Simulation summary

Crystal & Symmetry & Case & Method & Remark & Energy of formation [eV per atom] & experiment \\
\hline
NiPdB & P4/nbm, no. 125 & 2 + 2 superlattice & r2SCAN+rVV10 & - & -0.14 & - \\
Ta2NbMo3 & R-3m, no. 166 & - & r²SCAN & - & 0.02 & - \\
NiAgIn4 & P4/nbm & 1 + 1 superlattice & r²SCAN & - & -0.07 & - \\
TaAu3Zn2 & P4/mmm, no. 123 & - & r²SCAN & - & -0.17 & - \\
Nb4Se3S3 & P-1 & 2 + 2 superlattice & r²SCAN & - & -1.15 & - \\
YLuNb2O8 & C2, no. 5 & 1 + 1 superlattice & r²SCAN & - & -3.50 & - \\
Mo3MnInSnC2 & P3m1, no. 156 & 1 + 1 superlattice & GGA-PBEsol & - & -0.07 & - \\
LiBC & P63/mmc & - & GGA-PBEsol & - & -0.40 & - \\
IrCo4Ni & C2, no. 5 & - & GGA-PBEsol & - & 0.03 & - \\
Cr2FeAl & Immm, no. 71 & - & r²SCAN & - & 0.10 & - \\
Hf2TaNbSi2 & Pma2, no. 28 & 2 + 2 superlattice & HSE06 & doubtful: it includes the strain energy of another functional's geometry & -0.74 & - \\
Sc2Os3Co & R-3m & - & r²SCAN & - & -0.40 & - \\
ordered Pd2Al1.5Ga1.5 & P2/c, no. 13 & 2 + 2 superlattice & r²SCAN & - & -0.68 & - \\
Sc4CoZnAlGa & R-3m & 2 + 2 superlattice & SevenNet-0 (machine-learned potential) & - & -0.47 & - \\
ordered Hf1.5Ti1.5Au & Pmmm, no. 47 & 1 + 1 superlattice & GGA-PBEsol & - & -0.26 & - \\
TaMoC2 & P-6m2, no. 187 & 3 + 3 superlattice & MACE-MPA-0 (machine-learned potential) & - & -0.15 & - \\
CrCoCuIn & P4/nmm, no. 129 & 1 + 1 superlattice & BEEF-vdW & - & 0.21 & - \\
rock-salt indium phosphide & - & - & RPA@r2SCAN & - & -0.06 & InP (F-43m): formation enthalpy = -88.7 kJ/mol, or -0.46 eV/atom (298 K) \\
ZrPd2Ga & P63/mmc & - & SCAN & doubtful: it includes the strain energy of another functional's geometry & -0.88 & - \\
TiTaRe4 & F-43m, no. 216 & - & PET-OMAD-S (machine-learned potential) & - & -0.14 & - \\
potassium sodium niobate & P4/mmm, no. 123 & 1 + 1 superlattice & r²SCAN & - & -2.79 & - \\
orthorhombic PtSi & Pnma & - & HSE06 & - & -0.80 & formation enthalpy = -120 kJ/mol (298.15 K) \\
MnAsTe2 & P-3m1, no. 164 & 3 + 3 superlattice & GGA-PBEsol & - & 0.07 & - \\
Nb6GaPt & Pm-3, no. 200 & - & vdW-DF-cx & doubtful: it includes the strain energy of another functional's geometry & -0.31 & - \\
Pd2Pb2SeS & Pc & 2 + 2 superlattice & WC & doubtful: it includes the strain energy of another functional's geometry & -0.39 & - \\
Sr4Ag4AsPBi2 & P3m1, no. 156 & 1 + 1 superlattice & HSE06 & doubtful: it includes the strain energy of another functional's geometry & -0.73 & - \\
Cr3Si-type trimolybdenum silicide & - & - & LDA & doubtful: it includes the strain energy of another functional's geometry & -0.35 & formation enthalpy = -122 kJ/mol, or -0.3161 eV/atom (molten-electrolyte EMF) \\
BaPdRuGe2 & I-4m2, no. 119 & - & PET-OMAD-S (machine-learned potential) & - & -0.57 & - \\
Co3Ni & P4/mmm, no. 123 & - & RPA@PBEsol & doubtful: it includes the strain energy of another functional's geometry & -0.01 & - \\
ZrSeTe & P-3m1 & - & LAK & doubtful: it includes the strain energy of another functional's geometry & -1.20 & - \\
Ta2Nb2C3 & R-3m & 2 + 2 superlattice & r²SCAN & - & -0.73 & - \\
Zr3Ta3Ir2 & R32, no. 155 & - & r²SCAN & - & -0.46 & - \\